Computed values

Formula	Symmetry	System	Method	Remark	Result	experiment
ordered Sn0.1Si0.4Ge0.5	R3m, no. 160	+1.6% uniaxial strain along [0001]	PET-OMAD-S (machine-learned potential)	-	V/N 22.8 Å³ per atom	-
CoPdNi2Ge4	Pm, no. 6	-3.6% biaxial strain in the (001) plane	PBEsol	-	longest Ge–X distance (X = first-shell neighbor) 2.709 Å; strain component in the direction normal to (001) 4.459 %	-
SrCo2P2	I4/mmm, no. 139	+1.6% uniaxial strain along [001], other dimensions held	LDA	-	DOS within ~0.2 eV of EF 0.932 states/eV per atom; maximum local spin moment 0.003 μ_B	-
W3Mo2CrN6	C2/m	-1.2% biaxial strain in the (001) plane	PBE	-	DOS within ~0.4 eV of EF 0.468 states/eV per atom; near-EF spin polarization 12.38 %; maximum local spin moment 1.847 μ_B; energy relative to the unstrained structure 6.759 meV/atom; average in-plane stress (σxx + σyy)/2 (tensile > 0) -8.635 GPa	-
LiInO2 (lithium indium oxide)	I41/amd, no. 141	+2.4% biaxial strain in the (001) plane	PET-MAD-S 1.6 (machine-learned potential)	-	V/N 11.0 Å³ per atom	-
Cs3BrI2	C2/m, no. 12	+3% biaxial strain in the (010) plane	PBEsol	-	longest Br–X distance (X = first-shell neighbor) 3.997 Å; strain component in the direction normal to (010) -2.180 %	-
InGa2ScN4	P3m1	-	PBEsol	without LO-TO splitting	ω_max(Γ) 678 cm⁻¹	-
LaThW2B8	Amm2	-	r2SCAN	-	V/N 11.5 Å³ per atom	-
ordered W0.5Mo0.5Se2	C2/m, no. 12	-1.5% uniaxial strain along [010]	PBE+D3(BJ)	-	longest Se–X distance (X = first-shell neighbor) 2.537 Å; mean ε_trans 0.259 %	-
ordered W0.5Mo0.5	Cmmm, no. 65	+1.6% uniaxial strain along [001], other dimensions held	PBE	-	mean nearest-neighbour (NN) spacing 2.749 Å; shortest Mo–neighbor distance in the first coordination shell 2.749 Å; longest Mo–X distance (X = first-shell neighbor) 2.775 Å	-
ordered PbS0.5Se0.5	-	2D slab, +1% biaxial strain in its plane	LDA	-	conduction band minimum below the vacuum level 3.39 eV	-
InP (indium phosphide)	P4/nmm, no. 129	-	LDA	-	V/N 21.0 Å³ per atom	InP (F-43m): volume 25.27 Å³/atom (diffraction)
Li2BiNbO6	R-3, no. 148	+1% biaxial strain in the (0001) plane	r2SCAN	-	me* 0.65 m_e	-
L12 Ag3Au	Pm-3m	-	LDA	doubtful	average electron speed at the Fermi level 11.16 10⁵ m/s	-
Cs2LiLaCl6 (CLLC)	P4/mmm, no. 123	P4/mmm order with 33% unlike pairs	LDA (VWN)	doubtful: it includes the strain energy of another functional's geometry	total energy with respect to the Fm-3m-ordered phase 85.43 meV/atom	-
cubic scandium nitride	-	-	rev-vdW-DF2	-	bulk modulus B 209 GPa	bulk modulus 221 GPa (powder, synchrotron XRD in a diamond anvil cell to 53.9 GPa)